First-principles data

We ran HSE06+D3(BJ) on trigonal HfSnPtSe₆ (hafnium tin platinum selenide) (#156) and found that its calculated lowest direct band-gap energy E_dir is 1.673 eV. When M-type lutetium tantalate (#15) (biaxially strained by +1% in the (001) plane, cell otherwise fixed) is calculated with DFT-HSE06, the calculated lowest direct band-gap energy E_dir is 5.881 eV, the hole eff. mass (directional harmonic avg.) is 1.736 mₑ, the E_strain is 2.511 meV atom⁻¹ and the mean biaxial stress (tension positive) is 3.523 GPa. In experiments on unstrained CdSe (P63mc), the band gap is 1.7 eV (bulk). We ran DFT-HSE06 on rock-salt cadmium selenide (-1.5% [001] uniaxial strain) (remark: doubtful) and found that its calculated lowest direct band-gap energy E_dir is 1.802 eV. We ran DFT-PBEsol on AlSc4N5 (R-3m) (remark: doubtful: the gap is so narrow that the bands may be crossed or inverted) and found that its calculated lowest direct band-gap energy E_dir is 1.204 eV. When CuAl2S3I (Cm) (+4.5% uniaxial strain along [100], other dimensions held) is calculated with DFT-HSE06, the calculated lowest direct band-gap energy E_dir is 2.727 eV, the E_strain is 11.77 meV atom⁻¹ and the axial stress under uniaxial loading (tensile positive) is 3.577 GPa. We ran HSE12s on a sheet of Mo2S2SeTe and found that its calculated lowest direct band-gap energy E_dir is 1.772 eV and its hole eff. mass (directional harmonic avg.) is 0.554 mₑ. We ran GW (G₀W₀@PBEsol) on orthorhombic SnGeSe₂ (#31) (uniaxial ε_[100] = +1%, ε⊥ = 0) and found that its calculated lowest direct band-gap energy E_dir is 1.218 eV. We ran HSE06+D3(BJ) on monoclinic C₂₀H₈Cl₄N₂ (#14) (at 3 GPa) and found that its calculated lowest direct band-gap energy E_dir is 0.817 eV. When triclinic Cu₂ZnCdGa₂S₆ (#1) is calculated with BEEF-vdW, the calculated lowest direct band-gap energy E_dir is 0.518 eV. We ran DFT-r2SCAN on orthorhombic Na₄AuH₃ (sodium gold hydride) (#69) and found that its calculated lowest direct band-gap energy E_dir is 1.709 eV. In the lab, WSe2 (P63/mmc) at ambient pressure shows a smallest direct gap of 1.62 eV (spectroscopic ellipsometry). When hexagonal tungsten diselenide (WSe₂) (#187) (at 4 GPa) is calculated with evGW@r2SCAN, the calculated lowest direct band-gap energy E_dir is 2.463 eV. We ran DFT-HSE06 on rhombohedral In₄Al₃N₇ (indium aluminum nitride) (#160) and found that its calculated lowest direct band-gap energy E_dir is 2.487 eV and its hole eff. mass (directional harmonic avg.) is 0.658 mₑ. We ran DD-r2SCANH on monoclinic C₂H₈IN (#12) (at 4.5 GPa) and found that its calculated lowest direct band-gap energy E_dir is 7.197 eV. When monoclinic SnSi₄O₉ (#5) is calculated with AM05, the calculated lowest direct band-gap energy E_dir is 3.546 eV. When cubic LiTiRhPb intermetallic (#216) is calculated with DFT-HSE06, the calculated lowest direct band-gap energy E_dir is 2.000 eV, the Hill shear modulus is 50.66 GPa, the E_VRH is 135.0 GPa, the elastic stiffness coefficient c11 is 180.0 GPa, the elastic stiffness coefficient c12 is 111.1 GPa and the elastic stiffness coefficient c44 is 65.60 GPa. When post-aragonite calcium carbonate (#59) (at 8 GPa) is calculated with DFT (LDA), the calculated lowest direct band-gap energy E_dir is 4.322 eV.